DFT results

Formula & Space group & Case & Theory & Computed electronic band gap [eV] & observed \\
\hline
molybdenum tungsten germanide MoW$_{2}$Ge & Ama2 & - & DFT-r2SCAN & 0.0 & - \\
Ta2MoS4Se2 & P-6m2 & +1.5% biaxial strain in the (0001) plane & DFT-HSE06 & 0.0 & - \\
PbBr4 & C2/c & at 8 GPa & SCAN0 & 2.6 & - \\
AsInSTe$_{2}$ & Imm2 & at the lattice parameters of InSbSTe$_{2}$ & DFT-HSE06 & 0.0 & - \\
ordered Mo$_{1.5}$W$_{1.5}$Si & R32 & (0001) biaxial strain, ε = +1% & DFT-HSE06 & 0.0 & - \\
lanthanum cobalt oxide LaCoO$_{3}$ & Imma & P = 6 GPa & SOGGA & 0.0 & LaCoO3 (R-3c) at ambient pressure: band gap = 0.3 eV (at an unstated temperature, by optical conductivity) \\
La3IrNi2Pb3 & P-62m & -2.25% biaxial strain in the (0001) plane & DFT-PBEsol & 0.0 & - \\
SrMoS4 & I41/amd & +4.5% biaxial strain in the (001) plane, other dimensions held & DFT-PBEsol & 1.1 & - \\
barium hafnium sulfide Ba$_{4}$Hf$_{3}$S$_{10}$ & I4/mmm & - & MS-PBEl & 0.9 & - \\
intermetallic Pd$_{8}$Ni$_{3}$Pt & P1 & uniaxially strained by -0.8% along [100] & DFT-HSE06 & 0.0 & - \\
Ga$_{3}$Ge$_{2}$O$_{14}$Sr$_{3}$Ta & P321 & (0001) biaxial strain, ε = +2% & DFT (LDA) & 3.4 & - \\
intermetallic Zr$_{5}$TaRu$_{8}$Ga$_{2}$ & P2/m & - & DFT-r2SCAN & 0.0 & - \\
ordered CaZr$_{0.75}$Ti$_{0.25}$O$_{3}$ & P4/mmm & P = 2 GPa & DFT-r2SCAN & 2.2 & - \\
chalcopyrite AgAlSe$_{2}$ & I$\bar{4}$2d & +1% (001) biaxial strain, out-of-plane dimension fixed & DFT-HSE06 & 2.3 & unstrained AgAlSe2 (I-42d): band gap = 2.55 eV \\
post-perovskite Fe$_{2}$O$_{3}$ & - & - & rMS-RPBEl & 0.0 & Fe2O3 (α): band gap = 2.1 eV (approximate, n-type) \\
ordered Hf$_{0.5}$Zr$_{0.5}$S$_{0.25}$Se$_{1.75}$ & P3m1 & +3% (0001) biaxial strain, out-of-plane dimension fixed & PBEsol0 & 1.9 & - \\
CdHg$_{2}$S$_{2}$Se & R3m & (0001) biaxial strain, ε = -2.25% & HSE12s & 0.7 & - \\
TeO3 & P6322 & - & r²SCAN50 & 5.0 & TeO3 (VF3-type rhombohedral (phase I, beta-TeO3), R-3c): band gap = 3.25 eV (powder) \\
Fe6Al2PN & C2/m & - & HSEsol & 0.0 & - \\
ordered Ba$_{0.5}$Ca$_{0.5}$ZnBi$_{2}$ & Imma & at the lattice parameters of BaCaCd$_{2}$Bi$_{4}$ & DFT-HSE06 & 0.0 & - \\
hexagonal Zr₄GeCdC₂ & P6̄m2 & - & DFT-HSE06 & 0.0 & - \\
Cd3SnSe2Te2 & R3m & - & mTASK & 0.0 & - \\
gallium aluminum indium nitride Ga$_{4}$AlInN$_{6}$ & Cmmm & uniaxially strained by -1.6% along [001] & DFT-HSE06 & 1.4 & - \\
C$_{22}$H$_{10}$Cl$_{4}$N$_{2}$ & P$\bar{1}$ & - & rVV10 & 1.3 & - \\